In5PAs4 [Cm] | PET-OMat-S+D3(BJ) (machine-learned potential) | lowest optical-branch frequency at the BZ center (negative for an imaginary mode): 45.61 1/cm
hexagonal ZnS, ε_[11-20] = -1%, uniaxial | GGA-PBEsol | lowest optical-branch frequency at the BZ center (negative for an imaginary mode): 69.31 1/cm | orientationally averaged electronic relative permittivity εr,∞: 5.995; vs experimental value: unstrained ZnS (F-43m): electronic permittivity 5.13